First-principles data

At the PBE+D3(BJ) level, InCuAsCl (No. 160) (constrained to the CuGaAsCl lattice) shows an average Fermi velocity of 4.384 10⁵ m/s.
In experiments on Ga2Cu (P4/mmm), the volume is 15.59 Å³/atom (diffraction). At the vdW-DF-cx level, θ-Ga2Cu shows a volume of 15.4 Å³ per atom.